Q: What does PET-MAD-S 1.6 (machine-learned potential) give for AuCd3Ba2Ge4 in C222, #21?
A: The V/N is 24.2 A^3/atom.

Task: estimate the DFT-PBEsol result for LiZn2GaS4 in I-42m.
Answer: V/N 19.4 A^3/atom

Q: What does DFT-PBEsol give for La2AgAuIn2Ga4 in C2 (+1.6% biaxial strain in the (001) plane)?
A: The V/N is 22.0 A^3/atom.

Q: What does DFT-PBEsol give for ordered Cd0.4Hg0.4Zn0.2Se in R3m, #160 (+1.2% (10-10) biaxial strain)?
A: The V/N is 27.5 A^3/atom.

Q: What does DFT-HSE06 give for ordered In0.25Ga0.75P0.25Sb0.75 in Pmm2, #25?
A: The V/N is 28.0 A^3/atom.

Task: estimate the SCAN+rVV10 result for K2RbFrOBr2 in I4mm, #107.
Answer: V/N 34.1 A^3/atom

Q: What does DFT-r2SCAN give for In2SnPd in Cmmm, #65?
A: The V/N is 25.2 A^3/atom.

Task: estimate the optB88-vdW result for ZnAl2O4 spinel in Fd-3m (-1% biaxial strain in the (110) plane).
Answer: V/N 9.7 A^3/atom
When unstrained ZnAl2O4 (Fd-3m) is measured, the volume is 9.44 Å³/atom (diffraction).

Task: estimate the DFT-PBEsol result for SnIn3 in I4/mmm, #139.
Answer: V/N 25.8 A^3/atom

Task: estimate the optPBE-vdW result for Al4Ir5RuMo2 in I4/mmm, #139.
Answer: V/N 14.2 A^3/atom

Q: What does optB88-vdW give for GaAl2N3 in Imm2?
A: The V/N is 11.0 A^3/atom.

Task: estimate the SCAN result for ordered CuIn0.5Al0.5Se2 in I-42m, #121.
Answer: V/N 22.8 A^3/atom